According to DFT-PBE, nickel thioindate thiospinel has a net magnetic moment μ of 0.27 Bohr magnetons per atom.

At the PW91 level, MnPtAgAl (F$\bar{4}$3m, No. 216) shows a net magnetic moment μ of 0.98 Bohr magnetons per atom.

At the DFT-PBE level, manganese monoselenide (R$\bar{3}$m, No. 166) ((0001) biaxial strain, ε = +1%) shows a net magnetic moment μ of 0.00 Bohr magnetons per atom.

At the DFT-PBE level, CoAg$_3$ (R$\bar{3}$m, No. 166) shows a net magnetic moment μ of 0.44 Bohr magnetons per atom.

According to vdW-DF-cx, MnFeCo (I4mm) (-3% uniaxial strain along [110], other dimensions held) (remark: doubtful) has a net magnetic moment μ of 0.28 Bohr magnetons per atom.

According to RPBE, Hf$_3$Co$_3$Ge$_2$Si (P$\bar{6}$, No. 174) (remark: doubtful) has a net magnetic moment μ of 0.07 Bohr magnetons per atom.

According to DFT-PBE, Fe$_2$CuPt$_3$Ni$_2$ (Pmmm, No. 47) (remark: not the ground state) has a net magnetic moment μ of 1.06 Bohr magnetons per atom.

According to PBE+U, Cr$_5$Fe$_6$AlO$_{16}$ (Cm, No. 8) has a net magnetic moment μ of 0.04 Bohr magnetons per atom.

According to revPBE, cubic chromium(III) nitride (remark: not the ground state) has a net magnetic moment μ of 1.26 Bohr magnetons per atom.

At the PBE+D3(BJ) level, hexagonal ReW3Se8 (P-6m2, no. 187) shows a net magnetic moment μ of 0.03 Bohr magnetons per atom.

According to DFT (r2SCAN), La2NiTiO6 (Fm-3m) (remark: not the ground state) has a net magnetic moment μ of 0.20 Bohr magnetons per atom.

At the DFT (LDA) level, an ultrathin sheet of CoC$_2$N$_2$S$_2$ shows a net magnetic moment μ of 0.14 Bohr magnetons per atom.

At the RPBE level, Ag$_7$MnAs$_4$ (P$\bar{4}$2m, No. 111) (pressurized to 1 GPa) shows a net magnetic moment μ of 0.25 Bohr magnetons per atom.

At the optB88-vdW level, Mn$_2$Ni$_4$ZnSi (R$\bar{3}$m, No. 166) (lattice fixed to that of Mn$_2$Ni$_4$HgSi) shows a net magnetic moment μ of 1.00 Bohr magnetons per atom.

According to DFT-PBEsol, Fe$_2$PtNi (Pmm2, No. 25) ((010) biaxial strain, ε = -0.5%) has a net magnetic moment μ of 1.55 Bohr magnetons per atom.

At the rev-vdW-DF2+U level, Sc2MnFeO6 (R3) shows a net magnetic moment μ of 0.10 Bohr magnetons per atom.

At the revPBE level, MnFe$_2$ (Cmmm, No. 65) shows a net magnetic moment μ of 1.77 Bohr magnetons per atom.

At the DFT-PBEsol level, NaRu3Si2 (P6/mmm) shows a net magnetic moment μ of 0.24 Bohr magnetons per atom.

At the DFT-PBEsol level, Bi$_2$RuFeO$_6$ (C2/m, No. 12) (pressurized to 1.5 GPa) shows a net magnetic moment μ of 0.45 Bohr magnetons per atom.

At the vdW-DF2 level, NbVO$_4$ (Cmmm, No. 65) shows a net magnetic moment μ of 0.33 Bohr magnetons per atom.

According to DFT-PBEsol, Ni$_3$Cu (Cmmm, No. 65) has a net magnetic moment μ of 0.39 Bohr magnetons per atom.

At the DFT-PBEsol level, CuMnSb (I$\bar{4}$m2, No. 119) (-1% uniaxial deformation along [001]) shows a net magnetic moment μ of 0.00 Bohr magnetons per atom.

According to BLYP, HfMo$_3$O$_8$ (Immm, No. 71) has a net magnetic moment μ of 0.48 Bohr magnetons per atom.

According to AM05, Fe$_3$Co$_2$Mn (P$\bar{3}$m1, No. 164) (+2% (10$\bar{1}$0) biaxial strain, out-of-plane dimension fixed) has a net magnetic moment μ of 2.20 Bohr magnetons per atom.

At the r2SCAN+rVV10 level, C15 CeMg2 (Fd-3m) shows a net magnetic moment μ of 0.40 Bohr magnetons per atom.

According to LAK, HfCrNbN$_3$ (I4mm, No. 107) (lattice fixed to that of HfTiNbN$_3$) has a net magnetic moment μ of 0.39 Bohr magnetons per atom.

Experimentally, unstrained Co0.75Mn0.25 (alloy, Fm-3m) has a saturation moment per atom of 0.5 μB (magnetisation). At the DFT-PBE level, MnCo$_3$ (P4/mmm, No. 123) ((001) biaxial strain, ε = -1%) shows a net magnetic moment μ of 2.12 Bohr magnetons per atom.

At the BLYP level, nickel tungsten oxide (P2/c, No. 13) (opposite spins on successive (100) layers) shows a net magnetic moment μ of 0.00 Bohr magnetons per atom.

At the LAK level, VAlO$_3$ (R$\bar{3}$, No. 148) ((0001) biaxial strain, ε = -1.5%) shows a net magnetic moment μ of 0.40 Bohr magnetons per atom.

Experiment gives PtFe3 (Pm-3m) a saturation moment per atom of 2.2 μB (Cu3Au (L1_2) type, ordered, extrapolated to 0 K, magnetization). At the DFT-PBEsol level, L12 PtFe$_3$ (Pm$\bar{3}$m, No. 221) shows a net magnetic moment μ of 2.03 Bohr magnetons per atom.

According to DFT-PBEsol, FeCo$_4$Ni (P3m1, No. 156) ((0001) biaxial strain, ε = +1%) has a net magnetic moment μ of 1.58 Bohr magnetons per atom.

According to HSE06+D3(BJ), CsVBr$_3$ (P6$_3$/mmc, No. 194) (+4.5% (10$\bar{1}$0) biaxial strain, out-of-plane dimension fixed) (remark: not the ground state) has a net magnetic moment μ of 0.60 Bohr magnetons per atom.